Computed values

The (001) surface of In<sub>2</sub>SnS (space group No. 122) was studied in r²SCAN, where its E<sub>surf</sub> equals 0.50 J/m^2.
Ba6Ca7H26 (space group P-1) (no spin) was studied in r²SCAN, where its formation enthalpy equals -0.61 eV/atom.
Pd20Au3Ge6 (space group Fm-3m) was studied in r²SCAN, where its bulk modulus equals 158 GPa.
Ga<sub>4</sub>V<sub>2</sub>O<sub>9</sub> (space group No. 12) was studied in r2SCAN+U, where its maximum local magnetic moment equals 1.52 Bohr magnetons, its volume magnetization μ<sub>0M</sub> equals 0.00 T and its energy change from FM to the most stable non-FM ordering equals -11.6 meV per magnetic atom.
Ca<sub>2</sub>FePdO<sub>6</sub> (space group No. 14) was studied in r²SCAN, where its total magnetic moment per atom equals 0.00 μB per atom.
A-site-ordered perovskite EuCu<sub>3</sub>Fe<sub>4</sub>O<sub>12</sub> was studied in r²SCAN, where its total magnetic moment per atom equals 0.38 μB per atom.
Within r²SCAN, SrZn2P2 (space group P-3m1) is found to have a density of 4.55 g/cm3 and an energy relative to competing phases of -101 meV atom⁻¹.
The (213) surface of AgCuZnGeTe<sub>4</sub> (space group No. 82) was studied in r2SCAN+rVV10 (remark: may be polar), where its E<sub>surf</sub> equals 0.53 J/m^2.
Within r2SCAN+U, Ruddlesden–Popper Sr3V2O7 (space group I4/mmm) (remark: the magnetic order is undecided) is found to have a maximum local magnetic moment of 0.75 Bohr magnetons and a volume magnetization μ<sub>0M</sub> of 0.00 T.
triclinic C2H6PONSCl2 (space group P-1, no. 2) was studied in HSE06, where its computed smallest direct band-gap energy E<sub>g</sub>,dir equals 5.35 eV.
CaI4 (space group P-1) was studied in r2SCAN+rVV10, where its computed E<sub>g</sub> equals 1.57 eV.
Rb<sub>2</sub>AlH<sub>5</sub> (space group No. 123) was studied in the RPA on a reaction (on r2SCAN's orbitals), where its RPA H<sub>2</sub> release energy equals 0.90 eV per molecule.
ScNiGa<sub>5</sub> (space group No. 123) was studied in r²SCAN, where its bulk modulus equals 98 GPa.
When CrAl3 (phase not stated) is measured, the formation enthalpy is -12 kcal/mol (298 K). Within RPBE, CrAl<sub>3</sub> (space group No. 139) (compare: mixture) is found to have a GGA-RPBE atomic volume of 15.00 Å3/atom, an E<sub>form</sub> (GGA-RPBE) of -0.163 eV/atom and a maximum local magnetic moment (RPBE) of 2.17 Bohr magnetons.
Within r²SCAN, Li8Bi2Te (space group I4/mmm) is found to have a bulk modulus of 28 GPa.
Cd5TeSe4 (space group I-4) was studied in r2SCAN+rVV10, where its formation enthalpy equals -0.68 eV/atom.
Within r2SCAN+U, SrPbTi2O6 (space group Amm2) is found to have a density of 6.53 g/cm3 and an energy relative to competing phases of 6 meV atom⁻¹.
Within r2SCAN+rVV10, NbTe<sub>4</sub> (space group No. 124) is found to have a total magnetic moment per atom of 0.00 μB per atom.
Experiment gives NbBO4 (I41/amd) a density of 5.27 g/cm³ (zircon type, X-ray density). Within r²SCAN, schiavinatoite (NbBO<sub>4</sub>) is found to have a density of 5.23 g/cm3, an energy relative to competing phases of -53 meV atom⁻¹ and an energy of cohesion of 6.80 eV/atom.
HfSe<sub>2</sub>S (space group No. 11) was studied in optB86b-vdW, where its total magnetic moment per atom equals 0.00 μB per atom.
Within r²SCAN, ScCuSi (space group P-62m) is found to have a total magnetic moment per atom of 0.00 μB per atom.
orthorhombic YNiO<sub>3</sub> perovskite was studied in r²SCAN, where its density equals 6.19 g/cm3, its energy relative to competing phases equals -50 meV atom⁻¹, its energy of cohesion equals 5.98 eV/atom and its D(E<sub>F</sub>) equals 0.11 per eV per atom.
Within r²SCAN, MgNi<sub>2</sub>O<sub>3</sub> (space group No. 71) is found to have a shear elastic modulus of 113 GPa and a Young's modulus E of 286 GPa.
Within r2SCAN+U, Li<sub>2</sub>Mn<sub>3</sub>F<sub>8</sub> (space group No. 2) is found to have a bulk modulus of 68 GPa.
cubic antiperovskite Ba<sub>3</sub>AsN was studied in r²SCAN, where its total magnetic moment per atom equals 0.00 μB per atom.
G-phase Nb<sub>6</sub>Co<sub>16</sub>Ge<sub>7</sub> was studied in r²SCAN, where its atomic volume equals 12.7 Å3/atom.
MoZnAl2 (space group I4/mmm) was studied in r²SCAN, where its density equals 6.11 g/cm3, its energy relative to competing phases equals -20 meV atom⁻¹, its energy of cohesion equals 3.87 eV/atom and its D(E<sub>F</sub>) equals 0.07 per eV per atom.
When MgSiN2 (Pna21) is measured, the bulk modulus is 184 GPa (powder). Within r²SCAN, orthorhombic MgSiN<sub>2</sub> (space group No. 33) is found to have a bulk modulus of 186 GPa.
As measured, GeO2 (rutile, P42/mnm) has a cohesive energy of 340.9 kcal/mol. α-PbO2-type GeO<sub>2</sub> was studied in AFQMC on cohesion (with the RPA's size correction), where its AFQMC atomization energy per atom equals 5.007 eV/atom and its correlation share of E<sub>coh</sub> equals 44 %.
BaTeS3 (space group Pnma) was studied in r2SCAN+rVV10, where its density equals 4.25 g/cm3, its energy relative to competing phases equals -33 meV atom⁻¹ and its energy of cohesion equals 3.88 eV/atom.
The (100) surface of NbCoSn half-Heusler (no spin) was studied in r²SCAN, where its E<sub>surf</sub> equals 2.44 J/m^2.
Within r²SCAN, Fe7Ga (space group I4/mmm) is found to have a total magnetic moment per atom of 2.22 μB per atom.